| formula | symmetry | system | measured | theory | remark | result |
|---|---|---|---|---|---|---|
| orthorhombic perovskite bismuth indate | Pna2_1, No. 33 | - | volume 13.99 Å³/atom (diffraction) | hybrid DFT (HSE06) | - | volume 14.2 Å³ per atom |
| CaCu2Zn2 | I4/mmm, No. 139 | (100) face, 8.2 Å thick film | - | HSEsol | - | calculated band gap 0.00 eV |
| Rb2NaAs | P6_3/mmc, No. 194 | Ge atom occupying an As lattice site (Ge_As), substituted fraction x = 1/8 | - | DD-RSH-CAM | doubtful: the cells may be in different spin or electronic states, so their differences needn't come from the stated change | calculated widest gap near the Fermi level 0.725 eV; calculated gap between filled and empty levels 0.725 eV; largest spin moment on one atom 0.539 μB |
| Ti2WMoC4 | R3m, No. 160 | (11-20) face, 4.6 Å thick film | - | PET-OMat-S (machine-learned potential) | - | surface energy 2.79 J/m² |
| AgCu3 | Imma, No. 74 | (110) face, 7.9 Å thick film | - | optPBE-vdW | - | work function 4.58 eV |
| ordered In0.2Ga0.8P | I-4m2, No. 119 | (100) face, 7.8 Å thick film | - | DFT (r2SCAN) | - | surface energy 0.85 J/m² |
| Zr6PdSe2 | P-62m, No. 189 | - | - | PET-MAD-S 1.6 (machine-learned potential) | - | lowest optical phonon at the zone centre (negative if imaginary) 83.10 cm⁻¹ |
| Fe2Co | I4/mmm, No. 139 | Mn atom occupying a Co lattice site (Mn_Co), substituted fraction x = 1/9 | - | PET-OMat-S (machine-learned potential) | - | substitution energy 0.50 eV |
| Pb3CdSnS5 | R3m, No. 160 | - | - | DFT (r2SCAN) | - | volume 24.9 Å³ per atom |
| BaNi2P3 | P2_1/c, No. 14 | - | - | PET-OMat-S (machine-learned potential) | - | volume 20.1 Å³ per atom |
| K2NaMnCl6 | I4/m | - | - | DFT (r2SCAN) | - | lattice constant a 6.885 Å; lattice constant c 10.71 Å |
| ordered Sb2S0.5Te2.5 | Cm, No. 8 | nanosheet, 3-layer stack | - | DFT-LDA | doubtful | electron affinity 4.43 eV |
| Mg4PtPdGe2 | P-6m2, No. 187 | - | - | PET-MAD-S 1.6 (machine-learned potential) | without LO-TO splitting | highest zone-center phonon frequency 319 cm⁻¹ |
| Ti5NbCo6 | Immm | - | - | DFT (PBEsol) | - | volume 12.7 Å³ per atom |
| Hf4ZrSTe9 | Cm, No. 8 | nanosheet, layer number N = 1 | - | r2SCAN+D3(BJ) | - | mean distance to the nearest neighbour 2.813 Å; height between the outermost atoms 3.751 Å; lattice constant a 3.950 Å; lattice constant b 34.22 Å |
| Nb2NiGe2 | C2/m, No. 12 | (100) face, 12.8 Å thick film | - | hybrid DFT (HSE06) | doubtful: it includes the strain energy of another functional's geometry | surface energy 2.02 J/m² |
| SrAgCu | I-4m2 | (100) surface, 4.3 Å film | - | DFT (r2SCAN) | - | mean distance to the nearest neighbour 2.691 Å; distance between the film's outermost nuclei 2.856 Å; shortest distance between two atoms 2.357 Å |
| Ru2Al3 | I4/mmm | - | - | DFT (r2SCAN) | - | density of states within about 0.4 eV of the Fermi level 0.287 states/eV per atom |
| Sr2LuBiO6 | C2/m, No. 12 | Cd atom occupying a Lu lattice site (Cd_Lu), substituted fraction x = 1/4 | - | DFT (PBEsol) | doubtful: the moment doesn't fit the electron count, so bands are partly filled on this k-mesh | net spin moment of the cell 0.748 μB; largest spin moment on one atom 0.069 μB |
| CoGaB2O6 | R-3 | Sn substituting for Ga, 1 in 4 | - | DFT (PBEsol) | doubtful: the cells may be in different spin or electronic states, so their differences needn't come from the stated change | net spin moment of the cell 15 μB; largest spin moment on one atom 2.900 μB |
| Sn2Ge5 | P1 | neutral Ge-on-Sn antisite (site 2 of 4), 28-atom cell | - | hybrid DFT (HSE06) | - | density of states within about 0.4 eV of the Fermi level 0.030 states/eV per atom |
| alpha-Sn | Fd-3m | Pb substituting for Sn, 1 in 32 | - | r2SCAN+SOC | - | density of states within about 0.4 eV of the Fermi level 0.072 states/eV per atom |
| Li2MnZrSe4 | P2/m, No. 10 | neutral Zr vacancy defect (Vac_Zr), 32-atom cell, μ_i = μ_i(pure element) | - | DFT (r2SCAN) | not the ground state | formation energy 5.92 eV |
| Ta4C2SeS3 | Pm | - | - | r2SCAN+D3(BJ) | - | formation energy -1.09 eV per atom |